Computed values

| compound | space group | case | expt. | theory | remark | result |
|---|---|---|---|---|---|---|
| monoclinic MnNi2SnS6 | Cm, No. 8 | +3% biaxial strain in the (001) plane | - | rev-vdW-DF2 | - | atomic volume 17.6 Å³ per atom |
| cubic Ru3Si | Fm-3m, No. 225 | - | - | GGA-PBE | - | net magnetic moment μ 0.44 Bohr magnetons per atom |
| orthorhombic SnSi5C4Ge2 | Pmm2, No. 25 | - | - | GGA-PBE | - | formation energy 0.32 eV per atom |
| Cs | Im-3m | - | shear modulus 0.65 GPa (bcc, 298 K), Young's modulus 1.75 GPa (298 K), C11 2.47 GPa (bcc), C12 2.06 GPa (cubic, single crystal, 78 K) | GGA-PBEsol | - | density of states within about 0.2 eV of the Fermi energy 1.277 states/eV per atom; avg. Fermi velocity v_F 5.303 10⁵ m/s; Voigt–Reuss–Hill shear modulus 0.70 GPa; isotropic Young's modulus in the Voigt–Reuss–Hill (VRH) scheme 1.90 GPa; elastic stiffness coefficient c11 2.38 GPa; elastic stiffness coefficient c12 1.96 GPa |
| orthorhombic GaAl2As3 | Imm2, No. 44 | +1% biaxial strain in the (001) plane | - | rev-vdW-DF2 | - | conduction-band effective mass 0.08 m_0 |
| trigonal InScNP | P3m1, No. 156 | +2.25% biaxial strain in the (0001) plane | - | GGA-PBE | - | static ε_r 17.0 |
| trigonal Hg2Cd4Se5Te | P3m1, No. 156 | - | - | SevenNet-l3i5 (machine-learned potential) | - | elastic stiffness coefficient c44 10.78 GPa; Hill-averaged Poisson ratio 0.367; polycrystalline P-wave velocity 3.073 km/s; S-wave velocity of the polycrystalline material 1.409 km/s; Debye characteristic temperature from elastic data 150.0 K |
| monoclinic LiV2O4 | P2/m, No. 10 | - | - | GGA-PBEsol | - | theoretical band gap 0.00 eV |
| MgB12C2 | R-3m | - | - | optB86b-vdW | - | theoretical band gap 0.00 eV |
| TaMn2 Laves phase | - | - | - | GGA-PBE | - | theoretical band gap 0.00 eV |
| hexagonal MoB2 | P63/mmc, No. 194 | - | - | MACE-MPA-0 (machine-learned potential) | - | wavenumber of the lowest-lying optical phonon at the Brillouin zone centre (negative if imaginary) 102.2 cm-1 |
| monoclinic GeSiO4 | C2, No. 5 | -0.8% biaxial strain in the (001) plane | - | GGA-PBE | - | strain energy 0.442 meV atom⁻¹; average in-plane stress (σ_xx + σ_yy)/2 (tensile > 0) -0.555 GPa |
| orthorhombic VNbO4 | Pmma, No. 51 | - | - | GGA-PBE | - | atomic volume 17.9 Å³ per atom |
| trigonal MgSnPbBr6 | P312, No. 149 | at 8 GPa | - | HSE06@PBE | - | theoretical smallest valence-to-conduction band gap at the same k-point 2.281 eV |
| rhombohedral Nb2Zr2TiN5 | R-3m, No. 166 | - | - | GGA-PBE | - | theoretical band gap 0.00 eV |
| orthorhombic InPO4 | Pnma, No. 62 | - | - | DFT-LDA | doubtful: it includes the strain energy of another functional's geometry | formation energy -2.30 eV per atom |
| orthorhombic TaMoCo4Ni2 | Amm2, No. 38 | +0.8% biaxial strain in the (010) plane | - | DFT-LDA | - | density of states within about 0.2 eV of the Fermi energy 0.887 states/eV per atom; near-E_F spin polarization -21.48 %; maximum spin magnetic moment on a single atom 0.152 μ_B; strain energy 2.262 meV atom⁻¹; average in-plane stress (σ_xx + σ_yy)/2 (tensile > 0) 4.140 GPa |
| hexagonal WMoS4 | P-6m2, No. 187 | -3% biaxial strain in the (0001) plane | - | GFN1-xTB (tight binding) | doubtful: it relaxed to a cell whose proportions differ from the given one's by over 8% | strain energy 22.06 meV atom⁻¹; average in-plane stress (σ_xx + σ_yy)/2 (tensile > 0) -7.168 GPa |
| cubic perovskite CaSnO3 | Pm-3m, No. 221 | - | CaSnO3 (Pnma): band gap 4.6 eV (powder, diffuse reflectance) | GGA-PBEsol | - | theoretical band gap 1.77 eV |
| tetragonal In2PAs | P-4m2, No. 115 | +1% biaxial strain in the (001) plane | - | CHGNet 0.3.0 (machine-learned potential) | - | atomic volume 28.1 Å³ per atom |
| corundum-type Ga2O3 | - | - | Ga2O3 (C2/m): volume 10.44 Å³/atom (273 K, diffraction) | GFN1-xTB (tight binding) | - | atomic volume 10.4 Å³ per atom |
| AgAlOSe | Pmm2 | at 1 GPa | - | PBE+D3(BJ) | - | largest Ag–ligand distance in the first coordination shell 2.893 Å; volume change -4.169 % |
| monoclinic Lu4AlNbO10 | Cc, No. 9 | -1.2% biaxial strain in the (100) plane | - | r²SCAN | - | conduction-band effective mass 8.27 m_0 |
| Sc2InN3 | P-3m1 | - | - | GGA-PBE | - | hole effective mass m_h* harmonically averaged over directions 0.409 m_0 |
| trigonal InGaN2 | P3m1, No. 156 | -1.2% biaxial strain in the (0001) plane | - | GGA-PBEsol | doubtful: the gap is so narrow that the bands may be inverted | hole effective mass m_h* harmonically averaged over directions 0.156 m_0 |
| Mg4SnSiO8 | F-43m | -1.5% biaxial strain in the (001) plane | - | GGA-PBE | - | static ε_r 9.8 |
| rhombohedral BAlAsSb | R3m, No. 160 | - | - | HSE06@PBE | - | theoretical smallest valence-to-conduction band gap at the same k-point 1.770 eV |
| tetragonal SrIn2Ag | P4/mmm, No. 123 | +1.5% uniaxial strain along [100] | - | GGA-PBEsol | doubtful | strain energy 0.930 meV atom⁻¹ |
| O3-NaCrO2 | R-3m, No. 166 | -2% uniaxial strain along [1-100] | - | DFT-LDA | not the ground state | atomic volume 9.6 Å³ per atom |
| orthorhombic MoFe2B4 | Immm, No. 71 | +0.75% uniaxial strain along [001] | unstrained MoFe2B4 (Immm): volume 8.47 Å³/atom (diffraction) | GGA-PBEsol | - | atomic volume 8.1 Å³ per atom |
| trigonal Zn2SSe | P3m1, No. 156 | - | - | r²SCAN | - | atomic volume 21.2 Å³ per atom |
| orthorhombic Mg2Cu3O5 | Imm2, No. 44 | - | - | r²SCAN | - | cell parameter a 3.209 Å; unit-cell edge length b 15.78 Å; c-axis length 4.516 Å; theoretical density 4.636 g/cm3; mean NN distance 1.934 Å |